Simulation summary

At the r2SCAN + SOC level, Ba2SnTe4 (P21/c) shows a hole-band spin splitting of 0.00 meV, a linear-in-k valence-band spin-splitting parameter of 0.00 eV Å, a spin splitting ΔCB of 0.00 meV and a conduction-band spin-splitting coefficient α of 0.00 eV Å.

According to r²SCAN, Ba2Cu2Cm2Ti2O11 (P4/mmm) has a density of states effective mass for electrons of 2.2 m_0, a Nc at 300 K of 8.3e+19 cm⁻³, an energy of the next same-spin conduction band above the lowest conduction band of 0.00 eV, a hole effective mass mh* of 3.1 m_0, a mdh* of 4.2 m_0 and an effective valence band density of states (300 K) of 2.2e+20 cm⁻³.

According to r²SCAN, Ba2Mg6Al (C2/m) has a N(EF) of 0.58 per eV per atom.

According to r²SCAN, VMo4Rh5 (Pmmm) has a V 3d PDOS per atom integrated over occupied states of 3.8, an occupied V 3d band centre relative to EF of -1.80 eV, a Mo 4d PDOS per atom integrated over occupied states of 5.1, an occupied Mo 4d band centre relative to EF of -2.81 eV, a Rh 4d PDOS per atom integrated over occupied states of 8.2 and an occupied Rh 4d band centre relative to EF of -3.20 eV.

According to r²SCAN, Sr2Ti6O11N2 (Cm) has a hole effective mass along b of 4.9 m_0 and a mh* at 20° from [101] of 28 m_0.

At the r²SCAN level, Mn5Si (Cmmm) shows a Mn 3d PDOS per atom integrated over occupied states of 5.7, an occupied Mn 3d band centre relative to EF of -2.87 eV, a Si 3p PDOS per atom integrated over occupied states of 3.4 and an occupied Si 3p band centre relative to EF of -4.10 eV.

At the r2SCAN+rVV10 level, KPdPS4 (P42/mnm) shows a B/G of 2.72, a longitudinal elastic wave velocity (vl) of 3.33 km/s, a transverse speed of sound of 1.66 km/s, a Debye-averaged speed of sound of 1.86 km/s, a Debye temperature (ΘD) of 184 K and a κ_min of 0.41 W m⁻¹ K⁻¹.

When SrFe0.5Co0.5O3 (alloy, Pm-3m) is measured, the saturation moment per atom is 0.6 μB. At the r2SCAN+U level, Sr2CoFeO6 (I4/mmm) shows a magnetisation μ0M of 0.72 T and a Fermi-level spin polarization of 64 %.

According to r²SCAN, MnNi2ZnN (P4/mmm) has a CIELAB lightness L* of 71, a redness (a*) of 3, a CIELAB yellow-blue coordinate b* of 3 and a CIELAB chroma C* of 4.

At the r²SCAN level, Zr2AuGa2 (C2/m) shows an optical absorption per unit volume of a small spherical particle in water between 400 and 700 nm of 15 μm²/μm³ and an optical absorption per unit volume of a small spherical particle in water between 700 and 1350 nm of 5.7 μm²/μm³.

According to r²SCAN, Sr2Pd3In (P63/mmc) has a spectral extent of optical hyperbolicity of 0.00 eV and a mean interband ε″ (800–2500 nm) of 31.

At the r²SCAN level, ordered In1.5Ga1.5Sn4 (Immm) shows an optical reflectivity R at 450 nm of 83 %, an optical reflectivity R at 550 nm of 82 %, an optical reflectivity R at 633 nm of 83 % and an optical reflectivity R at 650 nm of 83 %.